First-principles data

| Crystal | Symmetry | Theory | Energy of formation [eV/atom] | experiment |
|---|---|---|---|---|
| tetragonal RbOH | P4mm | r²SCAN | -1.36 | RbOH (P21/m): formation enthalpy = -418.2 kJ/mol, or -1.445 eV/atom (298.15 K) |
| monoclinic MgNiFe₄O₈ | C2/m | r²SCAN+U | -1.85 | - |
| cubic Th₄CN₃ | Pm-3m | r²SCAN | -1.41 | - |
| tetragonal PtIn₄Te₂ | I4/mcm | r²SCAN | -0.27 | - |
| wurtsalt ZnZrN₂ | - | r²SCAN | -1.12 | - |
| CaMgAu2 | P21/m | r²SCAN | -0.70 | - |
| LuNbO4 | P2/c | r²SCAN | -3.42 | - |
| rhombohedral MgGeF₆ | R-3 | r²SCAN | -3.14 | - |
| orthorhombic Y₇FeGe | Immm | GGA-PBE | -0.18 | - |
| trigonal Co₃Be₂P | P-3m1 | r²SCAN | -0.39 | - |
| orthorhombic Cs₂SbF₅ | Cmcm | r²SCAN+rVV10 | -2.89 | - |
| monoclinic Sr₂SiS₄ | P2₁/m | r²SCAN+rVV10 | -1.84 | - |
| trigonal SiCl | P-3m1 | r²SCAN+rVV10 | -0.82 | - |
| AlHTe | I4122 | r²SCAN | -0.21 | - |
| orthorhombic BaSc₂Se₄ | Cmcm | r²SCAN | -2.09 | - |
| cubic Li₂As | Fm-3m | r²SCAN | -0.51 | - |
| GaCr3MoSe8 | Cm | GGA-PBE | -0.53 | - |
| orthorhombic Mn₃O₄ | Cmcm | r²SCAN | -2.00 | Mn3O4 (spinel): formation enthalpy = -1388 kJ/mol |
| trigonal Si₂B₁₁O₁₀S₇ | P3 | r²SCAN+rVV10 | -1.66 | - |
| monoclinic CuCrO(AsO₄) | C2/c | r²SCAN | -1.50 | - |
| monoclinic Li₂SrP₄O₁₂ | C2 | GGA-PBEsol | -2.43 | - |
| monoclinic As₂O₃ | C2 | r²SCAN+D4 | -1.27 | As2O3 (phase not stated): formation enthalpy = -157 kcal/mol (298 K) |
| orthorhombic GaOCl | Pca2₁ | r²SCAN+D4 | -1.79 | - |
| cubic RbBF₄ | F-43m | GGA-PBE | -2.95 | RbBF4 (Pnma): formation enthalpy = -1880 kJ/mol, or -3.247 eV/atom (298.15 K, National Bureau of Standards critical evaluation of thermochemical measurements) |